Computed values

crystal & symmetry & case & experiment & theory & remark & result \\
\hline
monoclinic Zn$_{2}$Mg$_{2}$CdSTe$_{4}$ & Cm & - & - & r2SCAN & - & electron band mass 0.17 m_0 \\
Ag2HgGeTe4 & I-42m & - & - & PBEsol & - & E$_{form}$ -0.06 eV atom⁻¹ \\
monoclinic BiLaRb$_{2}$TeS$_{3}$ & Pm & - & - & r2SCAN & doubtful & electron band mass 0.36 m_0 \\
ZrTiTe4Br4 & C2 & - & - & rVV10 & without LO-TO splitting & highest optical phonon frequency at Γ 234 cm⁻¹ \\
monoclinic Pb$_{5}$Te$_{3}$SSe & Cm & - & - & rMS-RPBEl & doubtful & electron band mass 0.22 m_0 \\
rhombohedral Ga$_{2}$Hg$_{2}$O$_{5}$ & R3m & - & - & MACE-MPA-0+D3(BJ) (machine-learned potential) & - & elastic stiffness constant C$_{44}$ 15.21 GPa; Hill-averaged Poisson ratio 0.408; polycrystalline longitudinal elastic wave velocity v$_{l}$ 4.349 km/s; transverse elastic wave velocity in the polycrystal 1.718 km/s; Debye temperature derived from elastic moduli 245.0 K \\
orthorhombic PtZr$_{2}$Si$_{2}$ & Immm & - & - & r2SCAN & - & E$_{form}$ -1.11 eV atom⁻¹ \\
TaGeSi & I4mm & - & TaGeSi (P6222): resistivity = 60 μΩ cm (298 K) & r2SCAN & - & basal-plane resistivity due to electron-phonon scattering at room temperature 9.083 μΩ·cm; c-axis electron-phonon resistivity at room temperature 12.60 μΩ·cm; electron-phonon interaction constant lambda 0.288; electron mean free path at room temperature 13.78 nm \\
orthorhombic Al$_{5}$Ti$_{3}$ & Fmm2 & - & - & EAM (force field) & doubtful: it relaxed to a cell whose proportions differ from the given one's by over 8% & lowest optical-branch frequency at the BZ center (negative for an imaginary mode) 89.43 cm⁻¹ \\
orthorhombic Sn$_{3}$InAg$_{2}$ & Fmm2 & - & - & PET-OMat-S (machine-learned potential) & - & transverse elastic wave velocity in the polycrystal 1.370 km/s; Debye temperature derived from elastic moduli 159.4 K \\
monoclinic Ca$_{2}$Ba$_{2}$SiGeS$_{8}$ & Pm & - & - & MACE-MPA-0 (machine-learned potential) & - & E$_{form}$ -1.50 eV atom⁻¹ \\
monoclinic SrTe$_{2}$ & C2/c & - & - & PET-MAD-S 1.6 (machine-learned potential) & - & average volume per atom 36.6 A^3/atom \\
Li2HgSiSe3Te & Cm & - & - & PET-OMat-S (machine-learned potential) & - & average volume per atom 26.2 A^3/atom \\
tetragonal Ti$_{2}$SiC & P4/mmm & - & - & r2SCAN & - & average volume per atom 13.3 A^3/atom \\
tetragonal ZnAu$_{3}$ & I4/mmm & - & - & PET-OMAD-S (machine-learned potential) & without LO-TO splitting & highest optical phonon frequency at Γ 151 cm⁻¹ \\
tetragonal In$_{2}$Zn & I4/mcm & - & - & r2SCAN & - & lowest optical-branch frequency at the BZ center (negative for an imaginary mode) 49.27 cm⁻¹ \\
Sc6WO12 & R-3 & - & a = 9.321, c = 8.82 Å (diffraction) & r2SCAN & - & density 4.982 g/cm³; mean nearest-neighbour (NN) spacing 1.993 Å; lattice parameter along the a axis 9.241 Å; lattice parameter c 8.728 Å; ⟨d$_{NN}$⟩ (Sc site, 6-fold coordination) 2.128 Å \\
monoclinic Mo$_{5}$Ta & P2/m & -1% uniaxial deformation along [100] & - & PBEsol & doubtful: it relaxed to a cell whose proportions differ from the given one's by over 8% & average volume per atom 15.6 A^3/atom \\
L11 PtPd & R-3m & - & - & PET-OMAD-S (machine-learned potential) & - & bulk elastic modulus 239 GPa \\
rhombohedral ZnRh$_{3}$La$_{2}$ & R$\bar{3}$m & - & - & r2SCAN+SOC & - & mean density of states in a window of roughly ±0.2 eV centred on E$_{F}$ 0.456 states/eV per atom \\
monoclinic SnInTlHgI$_{4}$ & Cm & - & - & OFR2 & - & E$_{form}$ -0.61 eV atom⁻¹ \\
orthorhombic Al$_{3}$InP$_{3}$Sb & Pmm2 & - & - & r2SCAN & without LO-TO splitting & highest optical phonon frequency at Γ 428 cm⁻¹ \\
RaSrPd2O6 & P3m1 & - & - & LDA & - & one-third of the trace of the high-frequency dielectric tensor 5.613; zero-frequency electronic refractive index (directional average) 2.369 \\
β1-Cu3Al & Fm-3m & -1% biaxial strain in the (111) plane & - & PET-OMat-S (machine-learned potential) & - & lowest optical-branch frequency at the BZ center (negative for an imaginary mode) 154.6 cm⁻¹ \\